## chalcopyrite BeSiN2 (space group I-42d), +0.75% biaxial strain in the (100) plane
r²SCAN results
calculated smallest direct gap: 4.225 eV

## orthorhombic B3NP2 (space group Imm2), uniaxial strain ε = +3% along [010]
PBEsol0 results
calculated smallest direct gap: 2.422 eV

## rhombohedral KNbO3, uniaxial strain ε = +1.5% along [1-100]
DSH results
calculated smallest direct gap: 5.424 eV

## cubic LiHfPtGa (space group F-43m)
PBEsol results
calculated smallest direct gap: 2.087 eV

## monoclinic Zn2HfO4 (space group C2/m), (010)-plane biaxial strain: +1%
HSE06 results
calculated smallest direct gap: 4.487 eV
energy relative to the unstrained cell: 2.149 meV/atom
mean in-plane stress, positive in tension: 2.663 GPa

## KRb3Pd2H4 (space group Amm2)
DD-RSH-CAM results
calculated smallest direct gap: 2.660 eV

## MgGePAs (space group I212121)
HSE06 results
calculated smallest direct gap: 1.964 eV

## orthorhombic Ga2AlNP2 (space group Imm2), (001)-plane biaxial strain: -1%
PBEsol results
calculated smallest direct gap: 0.250 eV

## Ga3BP3As (space group Amm2)
HSE06 results
calculated smallest direct gap: 1.709 eV

## Hg2AsI2 (space group P-1), at 4 GPa
HSE06+D3(BJ) results
calculated smallest direct gap: 1.988 eV

## orthorhombic CsMgAuSe2 (space group Cmme), cell parameters taken from CsMgAuTe2
DD-PBE0 results
calculated smallest direct gap: 3.584 eV

## triclinic ZnTlAlSe3Te (space group P1), -1.5% biaxial strain parallel to (001), zero out-of-plane strain
r²SCAN results
calculated smallest direct gap: 0.809 eV

## SrZnO2 (space group Pnma), at 12 GPa
LDA results
calculated smallest direct gap: 2.293 eV
measured: SrZnO2 (Pnma): band gap = 3.95 eV (nanostructure, optical absorption edge)

## hexagonal CsIrTe2 (space group P63/mmc)
B3LYP results
calculated smallest direct gap: 1.978 eV

## tetragonal Sn3GeO8 (space group P-4m2), (110)-plane biaxial strain: -1%
r²SCAN results
calculated smallest direct gap: 2.396 eV

## orthorhombic Sc2GaN3 (space group Pmmm)
r²SCAN results
calculated smallest direct gap: 1.007 eV

## tetragonal FrLiHgS2 (space group I-4m2)
PBEsol results
calculated smallest direct gap: 1.123 eV

## tetragonal AgZn2InSe4 (space group I-42m)
WC results
calculated smallest direct gap: 0.341 eV

## Mg4Sb2O (space group I4/mmm), on the lattice of Mg4Bi2O
r2SCANh results
calculated smallest direct gap: 1.632 eV

## orthorhombic MgCdZnTe3 (space group Imm2)
HISS+SOC results
calculated smallest direct gap: 2.220 eV

## tetragonal ZnAl2Se4 (space group P-42m), uniaxial strain ε = -0.75% along [110]
LDA results
calculated smallest direct gap: 2.127 eV
measured: unstrained ZnAl2Se4 (I-4): band gap = 3.68 eV (single crystal, 10 K, direct, from A exciton series limit, E||c, excitonic reflection spectra)

## tetragonal ZrSnO4 (space group I-4m2)
DD-RSH-CAM results
calculated smallest direct gap: 6.763 eV

## Na2CsNbO4 (space group I-42m), -3% biaxial strain in the (001) plane
PBEsol results
calculated smallest direct gap: 3.889 eV

## monoclinic NaLiZn2I6 (space group Cm)
HSE06 results
calculated smallest direct gap: 3.575 eV

## monoclinic Li2AlIrO4 (space group P2/m), (100)-plane biaxial strain: +1%
LDA results
calculated smallest direct gap: 1.643 eV

## GeSi5C6 (space group P-4m2)
HSE06 results
calculated smallest direct gap: 2.245 eV

## monoclinic HfTi4S10 (space group C2/m), (001)-plane biaxial strain: +1.6%
LDA results
remark: doubtful: the gap is so narrow that the bands may be crossed or inverted
calculated smallest direct gap: 0.136 eV

## Sn6STe5 (space group P-3m1), -1.5% biaxial strain in the (10-10) plane
B3LYP results
remark: doubtful: the cells may differ in a second way, such as a distortion that only some of them made, so their differences needn't come from the stated change
calculated smallest direct gap: 0.824 eV
energy relative to the unstrained cell: 1.658 meV/atom
mean in-plane stress, positive in tension: -1.026 GPa

## chalcopyrite ZnSiN2
r2SCAN50 results
calculated smallest direct gap: 7.722 eV

## MgZnSe2 (space group P-4m2), +1.5% shear strain between [100] and [001]
r2SCAN+D4 results
calculated smallest direct gap: 2.398 eV

## tetragonal Ru2Ge3 (space group P-4c2), (001)-plane biaxial strain: +3%
r²SCAN results
calculated smallest direct gap: 0.237 eV
measured: unstrained Ru2Ge3 (tetragonal (high-temperature), P-4c2): band gap = 0.34 eV (high-temperature phase, from resistivity, resistivity vs temperature)

## tetragonal MgBeGe2P4 (space group I-4), (001)-plane biaxial strain: -2.4%
vdW-DF3-opt2 results
calculated smallest direct gap: 1.331 eV